Calculated properties

## bixbyite In$_2$O$_3$ in Ia-3, cubic, (001) in-plane biaxial strain of -2%
r²SCAN results
volume: 13 Å³/atom
experimental value: unstrained In2O3 (Ia-3): volume 12.94 Å³/atom (diffraction)

## TiO$_2$-B
rigid-ion Morse (force field) results
remark: doubtful: it relaxed to a cell whose proportions differ from the given one's by over 8%
volume: 12 Å³/atom
experimental value: TiO2 (P42/mnm): volume 10.38 Å³/atom (diffraction)

## Ga3 In5 P8 in C2, monoclinic
SevenNet-l3i5 (machine-learned potential) results
volume: 23 Å³/atom

## Cd2 I1 P1 in R3m, rhombohedral, (0001) in-plane biaxial strain of -1.5%
PBEsol results
volume: 30 Å³/atom

## eta2-AlCu
PET-MAD-S 1.6 (machine-learned potential) results
volume: 14 Å³/atom
experimental value: volume 14.03 Å³/atom (diffraction)

## Bi1 K1 Tl2 in Fm-3m, cubic
PW91 results
volume: 34 Å³/atom

## Bi1 Nb1 O6 Sr2 in Amm2, orthorhombic
AM05 results
volume: 23 Å³/atom

## S1 Se2 Zn3 in P3m1, trigonal
LDA results
volume: 21 Å³/atom

## Cu1 O1 in P4$_2$/mnm, tetragonal
r2SCAN+D3(BJ)-ATM results
volume: 12 Å³/atom
experimental value: Cu1 O1 (C2/c): volume 10.13 Å³/atom (diffraction)

## Se1 Sn3 Te3 Zn1 in R3m, rhombohedral
PET-MAD-S 1.6 (machine-learned potential) results
volume: 39 Å³/atom

## Ge1 Pt1 Ru1 Si1 in P2$_1$, monoclinic
MACE-MPA-0+D3(BJ) (machine-learned potential) results
volume: 14 Å³/atom

## B2 Mn1 in P6/mmm, hexagonal, (11-20) in-plane biaxial strain of -1.2%
PBE results
remark: not the ground state
volume: 7 Å³/atom
experimental value: unstrained B2 Mn1 (P6/mmm): volume 7.93 Å³/atom (diffraction)